- Al2Ni2CoTi in No. 38: EAM (force field) volume 13.7 Å³ per atom
- alpha-Bi(11-20) slab, 4.6 Å thin film: PBE work function 4.04 eV; vs experiment: Bi (R-3m): work function 4.25 eV (photoelectric)
- zinc-blende BP(110) slab, 6.4 Å thin film: AM05 ionization energy 5.62 eV
- LiInO(110) slab in No. 123, 8.6 Å thin film: PBE density of states within about 0.2 eV of the Fermi level 0.166 states/eV per atom
- CdI2-type SnSe2: LDA volume 24.7 Å³ per atom; vs experiment: volume 25.64 Å³/atom (diffraction)
- ZrO2(100) slab in No. 137, 9.0 Å thin film: HSE06@PBE computed band gap 4.88 eV; vs experiment: bulk ZrO2 (tetragonal, P42/nmc): band gap 5.8 eV
- Sb3GaSe4Te2, neutral Sb antisite on the Te site (site 2 of 2) in a sheet, supercell of 20 atoms: r2SCAN (remark: doubtful) work function 5.00 eV
- GaIn3Te2Se2 in No. 156: optB86b-vdW (remark: doubtful: it includes the strain energy of another functional's geometry) formation energy -0.37 eV per atom
- Ti4O5(100) slab in No. 87, 13.3 Å thin film: PBE mean distance to the nearest neighbour 2.011 Å, distance between the film's outermost nuclei 12.51 Å, shortest distance between two atoms 1.911 Å
- zircon-type HfSiO4(110) slab, 9.4 Å thin film: HSE06@PBE ionization energy 9.17 eV
- stishovite (SiO2) in P42/mnm, neutral Si vacancy, 24-atom cell, Si-rich: r2SCAN (remark: doubtful: it includes the strain energy of another functional's geometry) formation energy 15.01 eV
- Al4Ga2Se3S3, sheet: r2SCAN (remark: doubtful) hole mass (harmonic mean over directions) 2.801 m_e
- Nb2ZrCN2 in No. 12, Hf-for-Zr substitution, 1 out of 5: MS2 (remark: doubtful: it includes the strain energy of another functional's geometry) substitution energy -0.08 eV
- VYSi2 in No. 26: SevenNet-l3i5 (machine-learned potential) volume 17.9 Å³ per atom
- CrWNb2N2(110) slab in No. 99, 8.7 Å thin film: r2SCAN (remark: doubtful) work function 3.79 eV
- Al3Ga2P5 in No. 8, Zn-for-Al substitution (site 1 of 3), 11.1% Zn-doped: r2SCAN mean distance from the doped site to its 4 nearest neighbours 2.362 Å, change in volume per atom -0.215 %
- SnSi4C5 in No. 156, N-for-C substitution (site 4 of 5), 1 out of 15: PBE (remark: doubtful) net spin moment of the cell 0.125 μB, largest spin moment on one atom 0.020 μB
- SrBaF4(11-20) slab in No. 166, 6.4 Å thin film: PBE mean distance to the nearest neighbour 2.519 Å, distance between the film's outermost nuclei 4.332 Å, shortest distance between two atoms 2.436 Å
- B2PSb in P-4m2: PBEsol lattice constant a 3.429 Å, lattice constant c 4.912 Å, density 5.011 g/cm³, mean distance to the nearest neighbour 2.064 Å, mean distance from P to its 4 nearest neighbours 2.015 Å
- SrBa5O6 in No. 12, neutral O vacancy (next to 4 Ba and 2 Sr), supercell of 24 atoms: HSE06 (remark: doubtful: the moment doesn't fit the electron count, so bands are partly filled on this k-mesh) computed widest gap near the Fermi level 2.129 eV, computed gap between filled and empty levels 0.000 eV, net spin moment of the cell 1 μB, largest spin moment on one atom 0.042 μB
- Ti2SiGe in Cmmm: PET-MAD-S 1.6 (machine-learned potential) formation energy -0.51 eV per atom
- InNi2YLu(010) slab in No. 38, 5.7 Å thin film: PBEsol work function 3.71 eV
- TaLaBa2O6(010) slab in No. 12, 9.1 Å thin film: r2SCAN (remark: doubtful: it includes the strain energy of another functional's geometry) surface energy 1.28 J/m²
- Sb4SSeTe4 in No. 6: PBE+D3(BJ) lattice constant a 7.218 Å, lattice constant b 4.167 Å, lattice constant c 9.971 Å, density 6.320 g/cm³, mean distance to the nearest neighbour 2.898 Å, β of the conventional cell 103.8 °
- Li2NaN3O6 in No. 44: PBEsol mean distance from Li to its 7 nearest neighbours 2.308 Å
- PtSTe(11-20) slab in No. 156, 3.8 Å thin film: PBEsol ionization energy 4.58 eV
- SnCa2Ge(010) slab in No. 38, 9.3 Å thin film: r2SCAN work function 3.53 eV
- wolframite WNiO4, neutral Ni vacancy, relative to the pure elements, supercell of 24 atoms: PBEsol (remark: not the ground state) formation energy 2.37 eV
- GeSi4C in No. 156, As-for-Ge substitution, 1 out of 4: LDA density of states within about 0.4 eV of the Fermi level 0.156 states/eV per atom
- CuAl3 in P-3m1, (10-10) surface, 9.6 Å film: PBE+D3(BJ) density of states within about 0.2 eV of the Fermi level 0.315 states/eV per atom
- SnO, neutral O vacancy in a sheet, O-rich limit, 36-atom supercell: SevenNet-0 (machine-learned potential) (remark: doubtful) formation energy 3.33 eV
- In2SeS in P-3m1: HSE06@PBE computed smallest direct gap 1.233 eV